{"formula": "LiAlO2", "sg": "Fd-3m", "xc": "r²SCAN", "mean atomic volume [Å^3/atom]": 8, "measured": "LiAlO2 (P41212): volume = 10.43 Å³/atom (345 K, diffraction)"}
{"formula": "tetragonal KBiF4", "sg": "I4_1/amd", "case": "element: F, temperature: 800, vacancies: 0", "xc": "PET-MAD, by classical dynamics", "log10 of the F tracer diffusivity (or its upper bound) at 800 K in the defect-free crystal from universal MLIP molecular dynamics [cm²/s]": -4.81, "universal-MLIP MD log₁₀(σ) for F ion conduction in the defect-free lattice at T = 800 K (value or upper bound) [S/cm]": 0.42, "activation energy for F diffusion in the perfect crystal from MD with a universal potential [eV]": 0.20}
{"formula": "hexagonal PtPb", "sg": "P6/mmm", "xc": "GGA-PBE", "enthalpy of formation [eV atom⁻¹]": 0.0, "measured": "PtPb (P63/mmc): formation enthalpy = -69 kJ/mol (give or take 0.034, by direct synthesis calorimetry)"}
{"formula": "NV (charge state −1) in zinc-blende SiC with isotope fractions of 1.1% C-13 and 3.7% Si-29", "xc": "r²SCAN hyperfine tensors in a cluster-correlation expansion", "inhomogeneous dephasing time T2* [µs]": 0.532, "Hahn-echo coherence time T2 [ms]": 1.60}
{"formula": "icosahedral boron arsenide (B6As)", "xc": "HSE06+D3", "magnetic moment per atom [μ_B/atom]": 0.0}
{"formula": "orthorhombic SrZrO3", "sg": "Pnma", "case": "(101)-oriented surface", "xc": "r²SCAN+rVV10", "E_surf [J/m2]": 0.9}
{"formula": "monoclinic Ca19CrS20", "sg": "P2_1", "xc": "r²SCAN", "remark": "the magnetic order is undecided", "maximum magnetic moment on an individual atom [μB]": 3.59, "magnetic polarization J [T]": 0.05}
{"formula": "In4P3As on +0%-strained GaIn3As4 (cation first)", "xc": "VASP (PBE)", "remark": "positive if it keeps its carrier in the second material", "VBO [eV]": 0.206, "CB offset [eV]": 0.354}